KTaO₃ (KTO) [Pm3̄m] by PET-OMat-S (machine-learned potential) → volume 13.1 Å³/atom; vs measured: volume = 12.69 Å³/atom (298 K, diffraction)
InNbO₄ (indium niobate) [Cmmm], +3.6% biaxial strain in the (010) plane by PET-OMat-S (machine-learned potential) → volume 13.6 Å³/atom; vs measured: unstrained InNbO4 (P2/c): volume = 11.96 Å³/atom (diffraction)
PbH₂ (lead dihydride) [Fm3̄m] by SCAN → volume 14.5 Å³/atom
CsTlPtCl3Br3 [R3m] by PET-MAD-S 1.6 (machine-learned potential) → volume 30.7 Å³/atom
TiVGa5 [Pmc21] by PET-OMAD-S (machine-learned potential) → volume 15.4 Å³/atom
intermetallic NiMoAl₁₀ [P312], -0.5% biaxial strain in the (0001) plane by AM05 → volume 14.7 Å³/atom
MoCo₂B₄ (molybdenum cobalt boride) [Immm], -2% uniaxial strain along [001] by PBE → volume 8.2 Å³/atom; vs measured: unstrained MoCo2B4 (Immm): volume = 8.34 Å³/atom (diffraction)
SSeW [P6̄m2], at 4.5 GPa by optB88-vdW → volume 18.5 Å³/atom